Calculated properties

Within DFT (r2SCAN), orthorhombic ThMnAlGe in Cmcm is found to have a formation energy per atom of -0.53 eV atom⁻¹.
The (11-20) surface of Zn2Ga2Al2As4SeS in P3m1 was studied in DFT (r2SCAN), where its IP equals 5.62 eV.
cubic Nb3Mn in Pm-3n was studied in DFT (r2SCAN), where its mean atomic volume equals 17.2 Å3/atom.
Within DFT (r2SCAN), orthorhombic CmCoSi in Pnma is found to have a shear modulus μ of 64 GPa and a Young's modulus of 158 GPa.
cubic Sr2GaRuO6 in Pm-3m was studied in hybrid DFT (HSE06), where its formation energy per atom equals -2.07 eV atom⁻¹.
hexagonal beryllium phosphide (Be3P2) in P6_3/mmc was studied in hybrid DFT (HSE06), where its computed lowest direct bandgap equals 2.72 eV.
LaMoN3 in C2/c was studied in the RPA on two polymorphs, where its RPA correction to ΔE relative to the starting polymorph equals 0.0 meV/atom and its E_RPA − E_RPA(start) equals 0.0 meV/atom.
Within DFT (r2SCAN), SrScRhS4 in P21/m is found to have a mass density of 3.86 g/cm3, an energy above the lowest-energy combination of other phases of 64 meV/atom and an E_coh per atom of 4.97 eV atom⁻¹.
rhombohedral CaCd11Al12As12S12 in R3m was studied in r2SCAN+rVV10, where its magnetic moment equals 0.00 μB per atom.
Gd2VO5 in P21/c was studied in r2SCAN+U, where its computed lowest direct bandgap equals 1.23 eV.
Within DFT (r2SCAN), α-cristobalite SiO2 in P41212 is found to have a computed lowest direct bandgap of 6.34 eV. When SiO2 (P42/mnm) is measured, the optical gap is 8.75 eV (single crystal, 290 K, optical absorption threshold).
Within DFT (r2SCAN), the tetragonal Cr6PdGa4(001) surface in P4/mmm is found to have a work function Φ of 3.97 eV.